Simulation summary

## LaPtP (P63/mmc), no spin
DFT (r2SCAN) results
incompressibility: 122 GPa

## Ti4Cu5B6 (Cmmm, #65)
DFT-PBE results
atomic volume: 10 Å³ per atom

## thallium cadmium fluoride (Pnma, #62)
r²SCAN+rVV10 results
atomic volume: 16 Å³ per atom

## ZnFe2F8 (C2/m)
r²SCAN+U results
atomic volume: 13 Å³ per atom

## ZnCrF6 (R-3, #148)
DFT (r2SCAN) results
mass density: 4.02 g/cm^3
formation energy ΔEcp relative to the most competing phases: -39 meV/atom
cohesive energy: 3.97 eV/atom

## LiHS·H2O (Pmn2_1, #31)
optB86b-vdW results
mass density: 1.30 g/cm^3
formation energy ΔEcp relative to the most competing phases: 23 meV/atom

## C2HO2NS2 (P2_1/c, #14)
r²SCAN+D4 results
formation enthalpy: -0.5 eV/atom

## cesium lithium chromate (F-43m, #216)
r²SCAN+rVV10 results
formation enthalpy: -2.1 eV/atom

## Heusler UPd2Pb
DFT-PBE results
net magnetization: 0.0 Bohr magnetons per atom

## Ta4Co2Cu3Al3 (Amm2, #38)
DFT-PBE results
atomic volume: 14 Å³ per atom

## GdB2C2 (P4/mbm, #127)
DFT (r2SCAN) results
shear modulus of elasticity: 131 GPa
E: 317 GPa

## SrMg5N4 (R3m)
DFT (r2SCAN) results
calculated band gap: 1.6 eV

## TlAu3Se2 (P-3m1, #164)
r²SCAN+rVV10 results
mass density: 10.10 g/cm^3
formation energy ΔEcp relative to the most competing phases: 103 meV/atom
cohesive energy: 3.31 eV/atom

## MgVCo2 (Fm-3m)
DFT (r2SCAN) results
maximum local moment m_max: 1.34 Bohr magnetons
magnetization: 0.00 T
magnitude of the spin polarisation of the Fermi-level density of states: 0.0 %

## CaAs2O6 (Fddd, #70), NM calculation
r²SCAN+rVV10 results
atomic volume: 11 Å³ per atom

## Ac2NiCoO6 (P4/mmm, #123)
r²SCAN+U results
formation enthalpy: -2.5 eV/atom

## CaV2O4 (I4_1/a, #88)
DFT (r2SCAN) results
net magnetization: 0.6 Bohr magnetons per atom

## BaHgPb (P-6m2)
DFT (r2SCAN) results
shear modulus of elasticity: 18 GPa
E: 46 GPa

## TlMnRhSe3 (P6_3mc, #186)
DFT (r2SCAN) results
formation enthalpy: -0.6 eV/atom

## Cr3ReN (P4/mmm, #123)
DFT (r2SCAN) results
maximum local moment m_max: 2.38 Bohr magnetons
magnetization: 0.32 T
magnitude of the spin polarisation of the Fermi-level density of states: 11 %

## CaPt2Ge2 (P4/nmm)
DFT (r2SCAN) results
mass density: 10.20 g/cm^3
cohesive energy: 5.07 eV/atom
electronic DOS g(EF): 0.42 per eV per atom

## MnC2O5 (Fdd2, #43)
DFT-PBE results
net magnetization: 0.0 Bohr magnetons per atom

## Zr4Ni3Rh (Amm2, #38)
DFT (r2SCAN) results
net magnetization: 0.0 Bohr magnetons per atom

## FeSc2O4(OH) (P3m1, #156)
DFT (r2SCAN) results
calculated minimum direct band gap: 1.55 eV

## CaSiB2O6 (P1, #1)
hybrid DFT (HSE06) results
calculated minimum direct band gap: 7.20 eV

## Sr2Ga (I4/mmm, #139)
DFT (r2SCAN) results
atomic volume: 38 Å³ per atom

## InCr2O4 (Fd-3m, #227), double counting: following, kelvin: 600
PBEsol+DMFT at 600 K results
magnetic-ion character at the poorer band edge in DMFT, set to 0 if gapless or if a wide band determines the gap: 0.0 %
average long-lived magnetic moment of the Cr atoms from DMFT: 3.0 Bohr magnetons

## CaCdSiS4 (I-4)
DFT (r2SCAN) results
mass density: 2.73 g/cm^3
formation energy ΔEcp relative to the most competing phases: 79 meV/atom
cohesive energy: 4.01 eV/atom

## LiAlSi2O6 (C2/c)
DFT (r2SCAN) results
incompressibility: 147 GPa
experimental value: bulk modulus = 123.5 GPa (spodumene, single crystal, 298 K, adiabatic)

## Na2CuP (Cmcm, #63)
HSEsol results
atomic volume: 19 Å³ per atom
experimental value: volume = 20.05 Å³/atom (diffraction)

## CeMn2SiN (Cmcm, #63)
DFT (r2SCAN) results
maximum local moment m_max: 2.78 Bohr magnetons
magnetization: 0.00 T
magnitude of the spin polarisation of the Fermi-level density of states: 0.0 %
E(lowest non-FM order) − E(FM): -69 meV per magnetic atom

## Cu3FeF6 (R-3, #148)
r²SCAN+U results
mass density: 4.18 g/cm^3
formation energy ΔEcp relative to the most competing phases: 176 meV/atom